crystal & symmetry & system & theory & remark & result & lab value \\
\hline
IrTe2 & P-3m1 & - & PBE+D3(BJ) & - & softest optical mode frequency at q = 0 (negative if unstable) 122.2 1/cm & - \\
orthorhombic InN$_{3}$ScY & Imm2 & shear strain of +1.8% between the [001] and [100] directions & r2SCAN+rVV10 & - & computed band-gap energy 1.6 eV & - \\
orthorhombic O$_{9}$Ru$_{2}$SnSr$_{3}$ & Cmmm & under biaxial strain of +0.75% in the (001) plane & DFT (PBE) & - & density of states within about 0.4 eV of the Fermi energy 0.317 states/eV per atom; spin polarization ratio near the Fermi energy -22.89 %; largest on-site spin moment 1.426 Bohr magnetons; avg. in-plane stress (+ = tension) 2.515 GPa & - \\
CdPbSSe & R3m & - & PET-OMat-S+D3(BJ) (machine-learned potential) & - & elastic modulus C$_{11}$ 49.10 GPa; elastic modulus C$_{12}$ 37.02 GPa; elastic modulus C$_{13}$ 30.63 GPa; elastic modulus C$_{33}$ 63.60 GPa; elastic modulus C$_{44}$ -21.85 GPa & - \\
trigonal CNbTa & P3m1 & +4.5% biaxial strain parallel to (10$\bar{1}$0), zero out-of-plane strain & RPBE & - & strain energy per atom 89.41 meV atom⁻¹; avg. in-plane stress (+ = tension) 19.92 GPa & - \\
trigonal S$_{5}$SeSn$_{2}$Ti & P3m1 & uniaxial strain ε = +2.25% along [0001] & rev-vdW-DF2 & doubtful: the gap is so narrow that the bands may be crossed or inverted & computed band-gap energy 0.1 eV & - \\
ordered GaTe$_{0.5}$Se$_{0.5}$ & - & ultrathin sheet, uniaxial ε = +2% along the shortest lattice translation & HSE06@PBE & doubtful & ionization energy 6.0 eV & - \\
sudburyite (palladium monoantimonide) & P6$_{3}$/mmc & - & MACE-MPA-0 (machine-learned potential) & - & volume 21 Å³ per atom & volume = 20.10 Å³/atom (diffraction) \\
monoclinic ordered ZrMoSi$_{1.5}$Ge$_{0.5}$ & Pm & - & revPBE & - & density of states within about 0.2 eV of the Fermi energy 0.753 states/eV per atom & - \\
LaCu2 & P6/mmm & - & LDA+SOC & - & density of states within about 0.2 eV of the Fermi energy 0.610 states/eV per atom; ⟨v$_{F}$⟩ 5.385 10⁵ m/s & - \\
antiperovskite Mn$_{3}$NPd & - & - & PET-OMat-S (machine-learned potential) & not the ground state & compression modulus 158 GPa & - \\
orthorhombic AlAsBiP & Pmm2 & - & SevenNet-l3i5 (machine-learned potential) & - & softest optical mode frequency at q = 0 (negative if unstable) 11.86 1/cm & - \\
ZrTiS6 & - & sheet, +1.5% biaxial strain in its plane & DFT (PBEsol) & - & average nearest-neighbor distance 2.298 angstrom; separation of the outermost nuclei along the surface normal 5.702 angstrom; shortest center-to-vertex distance in the Zr coordination polyhedron 2.569 angstrom; longest Zr–neighbour distance in the first coordination sphere 2.698 angstrom & - \\
cubic barium zirconium oxide & - & optimized from Pm-3m input geometry & WC & - & computed min. direct gap 3.292 eV & smallest direct gap = 4.86 eV (cubic perovskite, UV-visible transmittance) \\
zinc-blende BeSe & F-43m & -3.6% uniaxial strain along [111], other dimensions held & PBE+D3(BJ) & - & total (electronic + ionic) dielectric constant 7 & - \\
trigonal CdHgS$_{3}$Zn & P3m1 & - & DFT (PBEsol) & without LO-TO splitting & highest-frequency Γ mode without LO–TO splitting 322 1/cm & - \\